DFT results

Within DFT (r2SCAN), a (031)-oriented surface of tantalum niobium lead carbide (Ta7Nb8PbC16) (P-1, No. 2) is found to have a surface energy σ of 1.25 J m⁻².

Hf3C2F2 (R-3m, No. 166) (nonmagnetic calculation) was studied in DFT (r2SCAN), where its density equals 10.92 g/cm³, its E_coh equals 7.20 eV per atom and its N(EF) equals 0.175 per eV per atom.

Within DFT (r2SCAN), intermetallic Nb2Cu2Ga3 (Cmcm, No. 63) is found to have a net spin moment of 0.00 μB per atom.

A S_i center in Bi2O2S (Pnnm, No. 58) was studied in the study of a defect (r2SCAN, against HSE06's band edges), where its defect formation energy at mid-gap under the most favorable growth conditions equals 1.63 eV and its formation energy of the interstitial with the Fermi level at midgap, referenced to the pure element equals 1.11 eV.

Within r2SCAN+rVV10, rock-salt ThGe is found to have a rigidity modulus of 49 GPa and a Young modulus of 125 GPa.

Experimentally, BaS3 (P-421m) has an optical gap of 2.6 eV (give or take 0.1, at room temperature, from a Tauc plot of transmittance, on a polycrystalline film). barium sulfide (BaS3) (P-421m, No. 113) was studied in r2SCAN+rVV10, where its computed Eg^dir equals 1.77 eV.

As measured, K2AgP (Cmcm) has a volume of 28.14 Å³/atom (diffraction). K2AgP (Cmcm) was studied in DFT (r2SCAN), where its volume per atom equals 28.1 Å³ per atom.

CuGaTeSe (Cc, No. 9) was studied in the study of doping limits (r2SCAN, against HSE06's band edges), where its n-type dopability limit below the conduction-band minimum (CBM) equals 0.50 eV and its p-type dopability limit above the valence band edge equals -0.25 eV.